Computed values

| Formula | Symmetry | System | measured | Functional | Remark | Result |
|---|---|---|---|---|---|---|
| TiSe(101̄0) surface | P6₃/mmc | 11.6 Å film | - | r2SCAN | - | work function 3.9 eV |
| PdNi | Pmmn | (001) surface, 21.6 Å film | - | PBE | - | work function 4.6 eV |
| HfTiSi₂(010) surface | Pmc2₁ | 10.3 Å film | - | PBE | - | work function 4.0 eV |
| SiGeC₂ | P4̄m2 | B substituting for C (next to 4 Si), 1 in 16 | - | PET-OMat-S (machine-learned potential) | - | substitution energy 1.7 eV |
| BaPbHf₂O₆ | P4/mmm | - | - | r2SCAN | - | volume 14 Å³/atom |
| CaPd₂As₂(100) surface | I4/mmm | 8.6 Å film | - | r2SCAN | - | mean distance to the nearest neighbour 2.581 Å; distance between the film's outermost nuclei 6.931 Å; shortest distance between two atoms 2.437 Å |
| InAu₂Bi | P6̄m2 | - | - | optB88-vdW | - | bulk modulus 71 GPa |
| Ag | R3̄m | - | - | r²SCAN+rVV10 | - | density of states within about 0.2 eV of the Fermi level 0.271 states/eV per atom; mean Fermi velocity 13.59 10⁵ m/s |
| BN | P6̄m2 | neutral B vacancy (site 2 of 2), 36-atom cell | - | r²SCAN+rVV10 | - | net spin moment of the cell 3 μB; largest spin moment on one atom 0.598 μB |
| GaTe | R3m | sheet, 2 layers | GaTe (C2/m): band gap = 1.67 eV (nanostructure, 4 layers, room-temperature photoluminescence peak) | HSE06@PBE | - | theoretical band gap 1.4 eV |
| SiSn | P3m1 | Sb substituting for Sn (site 1 of 3), 1 in 12 | - | r2SCAN | doubtful | density of states within about 0.4 eV of the Fermi level 0.222 states/eV per atom |
| MoWTe₄ | - | ultrathin sheet | - | HSE06 | - | electron affinity 3.4 eV |
| GaAl₂Sb₂As(100) surface | Imm2 | 6.4 Å film | - | r2SCAN | - | electron affinity 4.8 eV |
| Bi₅SbTe₈Se | - | ultrathin sheet | - | HSE06 | doubtful | electron affinity 4.5 eV |
| orthorhombic MgSiN₂(100) surface | Pna2₁ | 5.3 Å film | - | PBE | - | mean distance to the nearest neighbour 1.750 Å; distance between the film's outermost nuclei 3.555 Å; shortest distance between two atoms 1.656 Å |
| LiCo2 | P63/mmc | - | - | PBEsol | - | lattice constant a 4.671 Å; lattice constant c 7.543 Å |
| WTiSi₂ | P6̄m2 | Mn substituting for W, 1 in 9 | - | r2SCAN | doubtful: it includes the strain energy of another functional's geometry | substitution energy 0.0 eV |
| ScMnAu4 | C2/m | (010) surface, 7.2 Å film | - | LDA | - | work function 4.3 eV |
| PbTi₃(0001) surface | P6₃/mmc | 7.0 Å film | - | PBE | doubtful: it includes the strain energy of another functional's geometry | surface energy 1.4 J/m2 |
| SbNbS₄ | P6̄m2 | - | - | PBE+rVV10L | - | formation energy -0.5 eV/atom |
| YScInN₃ | - | (010)-oriented film, about 7 Å thick (on the ordered crystal's own axes), with Lu for the outermost Y | - | RPBE | - | electron affinity 2.6 eV |
| Sr₂Br₃I | P6̄m2 | - | - | LDA | - | volume 45 Å³/atom |
| antiferroelectric orthorhombic PbHfO₃ | - | Sb substituting for Pb (4-fold site), 1 in 8 | - | PBE | doubtful: it includes the strain energy of another functional's geometry | substitution energy 2.2 eV |
| ZnSnAsSb | R3m | neutral Sb vacancy, 28-atom cell | - | r2SCAN | - | density of states within about 0.4 eV of the Fermi level 0.202 states/eV per atom |
| Be4Se3S | P-43m | - | - | PBE | - | density 3.813 g/cm³; mean distance to the nearest neighbour 2.178 Å; lattice constant a 5.102 Å; mean distance from Se to its 4 nearest neighbours 2.231 Å; mean distance from S to its 4 nearest neighbours 2.147 Å |
| InGa₃Se₃S | P3m1 | - | - | PBE+D3(BJ) | - | lattice constant a 3.787 Å; lattice constant c 15.96 Å |
| NbW₂Mo₃C₆ | P3m1 | - | - | TPSS | - | density of states within about 0.4 eV of the Fermi level 0.284 states/eV per atom |
| FeCoB(110) surface | Fmmm | 3.6 Å film | - | r2SCAN | - | work function 4.2 eV |
| MnRuP₂ | P2₁/m | - | - | PBEsol | - | lowest optical phonon at the zone centre (negative if imaginary) 117.6 cm⁻¹ |
| C14 SrMg₂ | - | - | formation enthalpy = -21.3 kJ/mol (Laves phase) | PET-MAD-S 1.6 (machine-learned potential) | - | formation energy -0.1 eV/atom |
| Co₂NiSi₆ | P3̄m1 | Ge substituting for Si (next to 3 Co, 1 Ni and 6 Si), 16.7% Ge | - | LDA | - | lattice constant a 3.767 Å; lattice constant c 9.300 Å; mean distance from the doped site to its 10 nearest neighbours 2.548 Å; change in volume per atom 2.388 % |
| GeSe₂ | P3̄m1 | ultrathin sheet, 2 layers | - | PBE+D3(BJ) | - | mean distance to the nearest neighbour 2.571 Å; height between the outermost atoms 8.971 Å; mean spacing of the layers 5.932 Å |